First-principles data

PET-OMat-S+D3(BJ) (machine-learned potential) gives rhombohedral Al4C3 (-1.5% biaxial strain in the (0001) plane) a volume of 11.1 Å^3/atom. Experimentally, unstrained Al4C3 (R-3m) has a volume of 11.42 Å³/atom (diffraction). DFT (PBEsol) gives CuCo3PtNi3 (P-4m2) a density of states N(E) averaged over approximately EF ± 0.2 eV of 1.150 states/eV per atom, a spin polarization near EF of -68.54 % and a largest local spin magnetic moment μ_spin of 1.772 μ_B. DFT (PBEsol) predicts that Al3Ni2 (R-3m) (+1% biaxial strain in the (11-20) plane) has a volume of 13.5 Å^3/atom. MACE-MPA-0 (machine-learned potential) gives Mg2CdZnO4 (Cm) a volume of 10.9 Å^3/atom. rev-vdW-DF2 gives ordered GeS0.25Se0.75 (Pmc21) (-2% uniaxial strain along [100]) a CBM effective mass of 0.24 m0. DFT (PBEsol) gives AuAg2Sn3 (Fmm2) (-2% uniaxial strain along [100]) a d_max from Au to its first coordination shell of 2.923 Å and a strain averaged over the two transverse directions of 0.678 %. DFT (PBE) gives TiWRu2 (P4/mmm) (-3% biaxial strain in the (001) plane) a volume of 14.4 Å^3/atom. DFT (PBEsol) gives ordered NiGe0.25Si0.75 (Pm) (+1% uniaxial strain along [010]) a volume of 12.2 Å^3/atom. PW91 predicts that BiTe (Fm-3m) (+1% biaxial strain in the (110) plane) has a density of states N(E) averaged over approximately EF ± 0.2 eV of 0.838 states/eV per atom. DFT (PBE) predicts that AgP2 (P21/c) has a volume of 19.3 Å^3/atom. As measured, it has a volume of 18.76 Å³/atom (diffraction). PET-OMAD-S (machine-learned potential) gives ordered Sc0.8In0.2N (R-3m) a formation enthalpy of -1.63 eV per atom. DFT (PBE) gives NbCo2Al (P4/mmm) (remark: doubtful: it includes the strain energy of another functional's geometry) a formation enthalpy of -0.24 eV per atom. DFT (PBEsol) predicts that Sn2ZnH6 (I4/mmm) has a mass per unit volume of 5.384 g/cm^3, a ⟨dNN⟩ of 1.991 Å, a length of lattice vector a of 3.400 Å, a cell length c of 16.48 Å and an average Sn-site bond length (8 nearest neighbors) of 2.373 Å. DFT (PBE) gives ScAlN2 (R-3m) (+0.5% biaxial strain in the (10-10) plane) a computed band gap of 0.78 eV. HSE06 hybrid DFT gives a sheet of BaPbSn2F8 (+3% biaxial strain in its plane) an ionization potential of 6.80 eV. DFT-LDA gives SrAl2NbO6 (P4/mmm) a density of states N(E) averaged over approximately EF ± 0.2 eV of 0.212 states/eV per atom.